Computed values

MACE-MPA-0 (machine-learned potential) gives tetragonal Ni2Al (I4/mcm) an atomic volume of 12.3 Å3/atom.
PBEsol predicts that BaNiS3 (P63/mmc) has an atomic volume of 20.5 Å3/atom.
PBEsol gives tetragonal CoNi3Se2S2 (P-42m) (2 + 2 superlattice) an atomic volume of 16.7 Å3/atom.
r2SCAN gives tetragonal CoSiGe (P4/nbm) (2 + 2 superlattice) an atomic volume of 12.7 Å3/atom.
PET-OMat-S (machine-learned potential) predicts that Ni3Sn (P63/mmc) has an atomic volume of 12.9 Å3/atom. Measurements on it find a volume of 12.89 Å³/atom (diffraction).
SevenNet-l3i5 (machine-learned potential) gives trigonal AgLaPt2Al2 (P-3m1) an atomic volume of 19.8 Å3/atom.
HSE06 gives monoclinic Y2SnGe (C2/m) (4 + 4 superlattice) an atomic volume of 25.0 Å3/atom.
LDA gives monoclinic Sr2Fe2BiAsN (Cm) (1 + 1 superlattice) (remark: not the ground state; doubtful) an atomic volume of 19.0 Å3/atom.
rigid-ion Morse (force field) gives orthorhombic SrTiO3 (Amm2) (remark: doubtful) an atomic volume of 12.1 Å3/atom. In experiments on SrTiO3 (Pm-3m), the volume is 11.85 Å³/atom (diffraction).
PET-OMat-S (machine-learned potential) predicts that orthorhombic RuNiPt4 (Amm2) has an atomic volume of 14.7 Å3/atom.
SevenNet-l3i5 (machine-learned potential) gives orthorhombic Pd4Ag2AlGa (Pmmm) (1 + 1 superlattice) an atomic volume of 15.9 Å3/atom.
HSE06 gives monoclinic OsRuN4 (P2/m) (1 + 1 superlattice) an atomic volume of 8.8 Å3/atom.
GFN1-xTB (tight binding) predicts that NbSeS (P3m1) (3 + 3 superlattice) has an atomic volume of 16.2 Å3/atom.
PBEsol predicts that cubic MgY3C (Pm-3m) has an atomic volume of 24.0 Å3/atom.
PET-OMat-S (machine-learned potential) gives trigonal Fe4InGa (P-3m1) (2 + 2 superlattice) an atomic volume of 13.7 Å3/atom.
r2SCAN predicts that tetragonal Lu2BiO2 (I4/mmm) has an atomic volume of 19.1 Å3/atom.